DFT results

Compound  Symmetry  Theory  Cell volume per atom [Å³/atom]  observed
orthorhombic Mo$_2$C  Pbcn, No. 60  DFT (LDA)  12.0  -
PdPb2  I4/mcm  OFR2  23.0  volume = 22.95 Å³/atom (diffraction)
Cr3Si-type Mo$_3$Al  -  DFT (LDA)  14.6  -
C15 Laves phase CeIr$_2$  -  rev-vdW-DF2  18.2  -
C15 ScIr$_2$  Fd$\bar{3}$m, No. 227  DFT-r2SCAN  16.6  volume = 16.53 Å³/atom (diffraction)
monoclinic KCu$_4$AsS$_4$  P2$_1$, No. 4  DFT-PBEsol  18.7  volume = 19.65 Å³/atom (293 K, diffraction)
rhombohedral InSe  -  PBE0  32.3  -
A15 Cr$_3$Ga  Pm$\bar{3}$n, No. 223  r2SCAN+D4  14.1  volume = 12.58 Å³/atom (diffraction)
cubic La$_2$O$_3$  Ia$\bar{3}$, No. 206  HSEsol  17.9  volume = 18.62 Å³/atom (diffraction)
trigonal FeBr$_2$  P$\bar{3}$m1, No. 164  MACE-MPA-0 (a learned potential that was trained on PBE), at its own relaxed structure and not DFT's  26.7  volume = 25.63 Å³/atom (293 K, diffraction)
rhombohedral Na$_2$Mg(CO$_3$)$_2$  R$\bar{3}$, No. 148  DFT-PBEsol  10.5  volume = 10.52 Å³/atom (diffraction)
Ti$_2$InC MAX phase  -  PBEsol, at 300 K with vibrations, on the crystal relaxed again in that  14.8  -
tetragonal BaMn$_2$P$_2$  I4/mmm, No. 139  r2SCAN+D3  20.9  volume = 21.29 Å³/atom (diffraction)
cubic perovskite CsCaCl$_3$  -  DFT-PBE  32.6  -
monoclinic NaCeP$_2$Se$_6$  P2$_1$/c, No. 14  DFT-PBE  26.6  volume = 25.52 Å³/atom (293 K, diffraction)
hexagonal Sc$_5$Sn$_3$  P6$_3$/mcm, No. 193  PBE0  23.2  volume = 22.85 Å³/atom (diffraction)